DFT results

We ran DFT-r2SCAN on KBa6TaSi6F42 (No. 148) and found that its volume is 13.2 Å³ per atom.
When Ca2Co3O8 (No. 13) is calculated with r2SCAN+U, the volume is 11.1 Å³ per atom.
When CrTi16V7O40 (No. 1) is calculated with r2SCAN+U, the volume is 10.7 Å³ per atom.
When LiAlC (No. 166) is calculated with r2SCAN+rVV10, the volume is 10.2 Å³ per atom.
When CsPd2InGe (P4/nmm) (no spin) is calculated with r2SCAN+rVV10, the volume is 24.2 Å³ per atom.
When Zr35WReAl17C18 (No. 156) is calculated with DFT-r2SCAN, the volume is 17.1 Å³ per atom.
We ran r2SCAN+rVV10 on gallium oxide (No. 166) and found that its volume is 10.6 Å³ per atom. In the lab, Ga2O3 (C2/m) shows a volume of 10.44 Å³/atom (273 K, diffraction).
When YScAl (Pnma) is calculated with DFT-r2SCAN, the volume is 24.0 Å³ per atom.
We ran DFT-r2SCAN on K2CaAu3As3 (No. 194) and found that its volume is 25.9 Å³ per atom.
When CsScTe3 (No. 63) is calculated with r2SCAN+rVV10, the volume is 37.4 Å³ per atom.
When Hf18Ge10O (No. 42) (non-spin-polarized) is calculated with DFT-r2SCAN, the volume is 18.7 Å³ per atom.
When Cd2ZnSe3 (No. 36) is calculated with DFT-HSE06, the volume is 26.9 Å³ per atom.
When ordered BeGe0.5Si0.5N2 (No. 26) is calculated with DFT-r2SCAN, the volume is 8.8 Å³ per atom.
When Bi15MoAs8S12 (P3m1) is calculated with r2SCAN+rVV10, the volume is 26.0 Å³ per atom.
When In8W7Se15S7 (No. 146) is calculated with DFT-r2SCAN, the volume is 26.4 Å³ per atom.
When Rb4Ta5W10N20 (Pmm2) is calculated with r2SCAN+rVV10, the volume is 11.9 Å³ per atom.